Calculated properties

Formula & Symmetry & System & Functional & Result & experiment \\
\hline
KYSe2 & Fd-3m & - & r2SCAN & K$_{0}$ 44 GPa & - \\
CsMnHfAsS$_{2}$ & Cmcm, #63 & transition: Néel & r2SCAN linear response, Monte Carlo & AFM transition temperature T_N from linear-response J$_{ij}$ 375 K & - \\
Hf$_{2}$Os$_{2}$Ir$_{4}$B & P4/mmm, #123 & - & r2SCAN & density 19.35 g/cm³; energy relative to competing phases 13 meV per atom; cohesion energy 7.82 eV/atom; DOS at E$_{F}$ 0.31 per eV per atom & - \\
CoFeCl$_{4}$ & Imma, #74 & - & r2SCAN+rVV10 & ΔH$_{f}$ -1.11 eV/atom & - \\
TlBaI3 & Cmcm & - & r2SCAN+rVV10 & ΔH$_{f}$ -1.48 eV/atom & - \\
Mn$_{3}$Ru$_{3}$AlAs$_{2}$ & P$\bar{6}$2m, #189 & - & r2SCAN & density 8.19 g/cm³; cohesion energy 4.62 eV/atom; DOS at E$_{F}$ 0.52 per eV per atom & - \\
potassium hexafluoroarsenate & F$\bar{4}$3m, #216 & - & PBE0 & computed energy gap 9.24 eV & - \\
CaMn$_{2}$Sn$_{2}$ & I4/mmm, #139 & - & r2SCAN & ΔH$_{f}$ -0.34 eV/atom & - \\
TiCrAs & I4/mmm & - & r2SCAN & density 6.43 g/cm³; energy relative to competing phases 80 meV per atom; cohesion energy 4.31 eV/atom; DOS at E$_{F}$ 0.77 per eV per atom & - \\
YTeI & Pmmn, #59 & - & rev-vdW-DF2 & ΔH$_{f}$ -1.44 eV/atom & - \\
Y2MgGe2 & P4/mbm & - & r2SCAN & modulus of elasticity in shear 61 GPa; elastic modulus 146 GPa & - \\
Ti$_{2}$Cr$_{3}$Si & P6$_{3}$/mmc, #194 & - & r2SCAN & net spin moment 0.00 μB/atom & - \\
YCuS$_{2}$ & Pnma, #62 & - & r2SCAN+rVV10 & mean atomic volume 20.5 Å³/atom & volume = 21.06 Å³/atom (diffraction) \\
CaYTa$_{2}$N$_{4}$ & Pnnm, #58 & - & r2SCAN & net spin moment 0.00 μB/atom & - \\
Cs$_{2}$CuFeBr$_{6}$ & I4/mmm, #139 & - & r2SCANh & ΔH$_{f}$ -1.27 eV/atom & - \\
LiMg$_{2}$PS & P3m1, #156 & - & r2SCAN & mean atomic volume 19.8 Å³/atom & - \\